Computed values

Within DFT-r2SCAN, Y2ZnIn (P4/mmm) is found to have a length of lattice vector a of 3.635 Å, a c of 7.417 Å, a crystallographic density Dx of 6.067 g/cm3, a mean distance to the closest neighbouring atom of 3.133 Å, a shortest Y–neighbor distance in the first coordination shell of 3.095 Å and a first-shell Y bond distance (max.) of 3.970 Å.

Within PET-OMat-S (machine-learned potential), CuAl₄ (R3̄m, no. 166) is found to have an elastic modulus C44 of 29.14 GPa, a ν (Hill average) of 0.359, a polycrystalline longitudinal sound velocity of 5.778 km/s, a S-wave velocity of the polycrystalline material of 2.706 km/s and a θD^el of 365.6 K.

Within r²SCAN+rVV10, Ca₃YLu₂Ir₆ (Cmmm, no. 65) is found to have an electronic DOS in a window of about ±0.4 eV centered on the Fermi energy of 0.372 states/eV per atom.

Within DFT-r2SCAN, MgSc₂Pt₂ (Immm, no. 71) is found to have a theoretical band-gap energy of 0.00 eV.

L10 MnRh (P4/mmm) was studied in DFT-PBEsol, where its electronic DOS in a window of about ±0.2 eV centered on the Fermi energy equals 0.778 states/eV per atom, its average Fermi velocity equals 3.897 10⁵ m/s, its DOS spin polarization near EF equals 76.47 % and its largest local spin magnetic moment μ_spin equals 3.426 μB. When it is measured, the ordered moment is 2.3 μB (tetragonal CuAu (L1_0) type, for Mn, 77 K, neutron diffraction).

Within DFT-PBEsol, B₂AlP₂As (I4̄m2, no. 119) is found to have an incompressibility of 124 GPa.

CdI2-type vanadium(II) iodide (+3% strain applied along the [11̄00] axis) was studied in DD-RSH-CAM, where its theoretical band-gap energy equals 4.89 eV.

Within DFT-r2SCAN, TiRhAl2 (I4/mmm) (at 4.5 GPa) is found to have a lowest zone-centre optic mode frequency (negative when imaginary) of 154.0 cm⁻¹.

rhombohedral graphite (carbon) (R3̄m, no. 166) ((0001) in-plane biaxial strain of -3.6%) was studied in r²SCAN+rVV10, where its εzz (z normal to the (0001) plane) equals -0.949 %.

Within DFT-HSE06, osmium diantimonide (Pnnm, no. 58) is found to have a theoretical smallest valence-to-conduction band gap at the same k-point of 1.407 eV.

AsGaO₂S (P4mm, no. 99) was studied in vdW-DF2, where its hole conductivity effective mass (directional harmonic mean) equals 0.648 m0.

LaGaF₆ (R3̄, no. 148) (with the lattice vectors of LaRhF₆) was studied in MGGAC, where its theoretical band-gap energy equals 7.99 eV.

Within DFT (LDA), Rh₂NiInB (P4/mmm, no. 123) (remark: doubtful: the average over energy may be far from the value at the Fermi level itself, and can even change the other way) is found to have an electronic DOS in a window of about ±0.2 eV centered on the Fermi energy of 0.222 states/eV per atom.

BaSrLi (I4mm) was studied in PET-MAD-S 1.6 (machine-learned potential), where its elastic modulus C44 equals 9.85 GPa, its ν (Hill average) equals 0.196, its polycrystalline longitudinal sound velocity equals 2.870 km/s, its S-wave velocity of the polycrystalline material equals 1.766 km/s and its θD^el equals 160.7 K.

Cs2CaCd2Te4 (C2/m) was studied in SOGGA11, where its hole conductivity effective mass (directional harmonic mean) equals 1.225 m0.

Within DFT (LDA), Ti₂Al (P6₃/mmc, no. 194) is found to have an atomic volume of 15.6 Å³/atom.

Within MACE-MPA-0 (machine-learned potential), Ti₂ZnN MAX phase (-1.2% strain applied along the [11̄00] axis) (remark: without LO-TO splitting) is found to have a highest optical phonon frequency at Γ of 494 cm⁻¹.

Within DFT-r2SCAN, Sc₅Al₂N₇ (R3̄m, no. 166) ((0001) in-plane biaxial strain of +1.5%) is found to have an energy relative to the unstrained structure of 7.812 meV atom⁻¹ and a direction-averaged in-plane stress σip (positive for tension) of 7.751 GPa.

Within PET-OMAD-S (machine-learned potential), theta-aluminum(III) oxide is found to have an atomic volume of 9.4 Å³/atom. As measured, it has a volume of 9.37 Å³/atom (diffraction).

Cu2Si (P4/nmm) was studied in DFT-PBEsol (remark: without LO-TO splitting), where its highest optical phonon frequency at Γ equals 351 cm⁻¹.

Mg2Y3Sc (P4/mmm) was studied in DFT (LDA), where its atomic volume equals 26.2 Å³/atom.

Ag₂FeSiS₄ (Fmm2, no. 42) was studied in DFT-PBEsol, where its net spin moment equals 0.00 μ_B/atom.

Within DFT (LDA), NiCo₂Si₃ (P4/mmm, no. 123) is found to have an E_form of -0.49 eV per atom.

Within DFT-PBEsol, BaSr3CaTe5 (Cm) is found to have an atomic volume of 36.2 Å³/atom.